Simulation summary

At the SevenNet-l3i5 (machine-learned potential) level, a neutral fluorine interstitial defect in Mg3CdZn2Se6 [Cm] (supercell size: 36 atoms, reference: pure elements) shows an energy of formation of -3.2 eV.
According to PBEsol, Y3PTe2 (10-10) [P-3m1] (14.3 Å thick film) has a vacuum work function of 3.4 eV.
According to HSEsol+SOC, PdHg (001) [P2_13] (10.4 Å thick film) (remark: doubtful: it includes the strain energy of another functional's geometry) has a surface formation energy of 1.0 J m-2.
According to optB88-vdW, scandium replacing tungsten (site 1 of 3) in W3MoS5Te3 [P3m1] (1/9 substitution) (remark: doubtful: it includes the strain energy of another functional's geometry) has an energy of substitution of -1.4 eV.
According to MACE-MPA-0+D3(BJ) (machine-learned potential), RbScTe2 [P6_3/mmc] has an atomic volume of 33 Å³/atom.
According to PBEsol, La3PdAl3Si2 [P31m] has a D(E) averaged from about 0.4 eV below to about 0.4 eV above EF of 0.491 states/eV per atom.
At the BEEF-vdW level, a neutral sodium monovacancy in NaPoSe2 [I4_1/amd] (supercell size: 32 atoms, reference: pure elements) (remark: doubtful: it includes the strain energy of another functional's geometry) shows an energy of formation of 2.3 eV.
At the PBEsol level, a neutral platinum monovacancy in Fe3PtNi4 [R-3m] (32-atom simulation cell) shows a D(E) averaged from about 0.4 eV below to about 0.4 eV above EF of 1.077 states/eV per atom, a DOS spin polarization near EF of -53.91 %, a total spin moment per cell of 43.4 μB and a maximum atom-resolved spin moment of 2.703 μB.
According to AM05, a neutral platinum-on-tungsten antisite defect in W2RuPt [I4/mmm] (32-atom simulation cell) has a D(E) averaged from about 0.4 eV below to about 0.4 eV above EF of 0.553 states/eV per atom.
According to rev-vdW-DF2, Al2Te5 [Cmc2_1] has an electron effective mass of 0.32 m₀.
According to r2SCAN+rVV10, NiTeO4 [P2_1/c] has a theoretical largest spacing between adjacent energy levels near the Fermi level of 0.914 eV and a theoretical HOMO-LUMO gap of 0.914 eV.
According to BLYP, lead replacing titanium in hexagonal TiB2 (1/8 substitution) (remark: doubtful: it includes the strain energy of another functional's geometry) has an energy of substitution of 9.7 eV.
At the PBEsol level, Ta2Mn3Si [P63/mmc] shows a ΔHf of -0.5 eV/atom.
At the PET-OMat-S (machine-learned potential) level, Bi substituting for Sn in Sn2WMo2S10 [P1] (1 in 4) (remark: doubtful: it includes the strain energy of another functional's geometry) shows an energy of substitution of 0.3 eV.
At the PBEsol level, La4InGa2 [R-3m] shows a D(E) averaged from about 0.4 eV below to about 0.4 eV above EF of 0.929 states/eV per atom.
At the PBEsol level, the (110) surface of Cs2Rh2NiS4 [Fmmm] (7.6 Å film) shows a surface formation energy of 0.8 J m-2.
At the PBEsol level, Hg4ZnSe4Te (010) [Imm2] (8.7 Å thick film) shows a VBM depth below vacuum of 5.1 eV.
At the LDA level, BaGa2Si2 (110) [Cmcm] (11.9 Å thick film) (remark: doubtful: it includes the strain energy of another functional's geometry) shows a surface formation energy of 1.0 J m-2.
At the r2SCAN-L level, Ra2GeO4 (001) [I4/mmm] (13.3 Å thick film) shows a VBM depth below vacuum of 2.6 eV.
According to HSE06, a neutral Mo interstitial in HfMoN2 [P-6m2] (32-atom cell, from the pure elements) (remark: doubtful: it includes the strain energy of another functional's geometry) has an energy of formation of 4.6 eV.
According to HSE06, C15 NbCo2 [Fd-3m] has a D(E) averaged from about 0.4 eV below to about 0.4 eV above EF of 0.872 states/eV per atom.
According to HISS, Mg5Rh4Ga2 (001) [P-1] (7.5 Å thick film) (remark: doubtful: it includes the strain energy of another functional's geometry) has a surface formation energy of 1.7 J m-2.
According to rVV10, As4S3O [P1] has an atomic volume of 23 Å³/atom.
At the HISS+SOC level, CsSnF3 (010) [Pnma] (4.5 Å thick film) shows a VBM depth below vacuum of 6.5 eV.
At the r2SCAN level, a neutral potassium interstitial in KTiPSe5 [P-1] (32-atom simulation cell) (remark: doubtful: two programs disagree under PBEsol) shows a theoretical largest spacing between adjacent energy levels near the Fermi level of 0.864 eV.
At the r2SCAN level, La4RhPd (101) [P4/mcc] (7.1 Å thick film) shows a vacuum work function of 2.7 eV.
According to PET-OMAD-S (machine-learned potential), a neutral molybdenum monovacancy in ordered Ta3W0.5Mo0.5 [I4/mmm] (supercell size: 32 atoms, reference: pure elements) has an energy of formation of 3.2 eV.
According to mBEEF, AcZnPO (100) [P4/nmm] (10.2 Å thick film) has a VBM depth below vacuum of 4.1 eV.
At the r2SCAN level, strontium replacing tantalum (7-fold site) in Ta3B4 [Immm] (1/15 substitution) shows a D(E) averaged from about 0.4 eV below to about 0.4 eV above EF of 0.222 states/eV per atom.
At the PET-OMat-S (machine-learned potential) level, RhPt3Sb8 [R-3] shows a C44 of 54.49 GPa, a polycrystalline Poisson's ratio ν (Hill average) of 0.297, a longitudinal wave speed cL in a polycrystal of 4.170 km/s, a vt (polycrystal) of 2.242 km/s and a Debye temperature from elastic constants of 261.7 K.
According to r2SCAN, L10 FeNi [P4/mmm] has a magnetic moment per atom of 1.7 μB/atom. As measured, Fe0.5Ni0.5 (alloy, Fm-3m) has a saturation moment per atom of 1.69 μB (experimental value quoted from Swartzendruber et al.).
According to PBEsol, Ba2Sr2Ga12Al3In [I4mm] has a mixing enthalpy with respect to P4mm BaSrGa6Al2 and P4mm BaSrGa6In2 of 0.137 meV per atom.